Comparing methods with experiment: volume

LiGaSi2O6 clinopyroxene (C2/c)
- calculated, PBEsol: 10.22 Å³/atom
- calculated, HSE06: 10.22 Å³/atom
- calculated, PBE: 10.59 Å³/atom
- lab: 10.12 Å³/atom (303 K, diffraction)
- lab: 10.12 Å³/atom (298 K, diffraction)
- lab: 10.21 Å³/atom (diffraction)
- lab: 10.13 Å³/atom (diffraction)

14H-CdI2 (P3m1)
- calculated, PET-OMat-S+D3(BJ) (machine-learned potential): 35.74 Å³/atom
- calculated, PBE+D3(BJ): 35.41 Å³/atom
- lab: 35.48 Å³/atom (diffraction)
- lab: 35.47 Å³/atom (diffraction)

C17H22N2O2 (P1)
- calculated, r²SCAN+rVV10: 8.24 Å³/atom
- lab: 8.79 Å³/atom (293 K, diffraction)

C8H7Co2O6P (Cc)
- calculated, r²SCAN+rVV10: 9.58 Å³/atom
- lab: 9.93 Å³/atom (293 K, diffraction)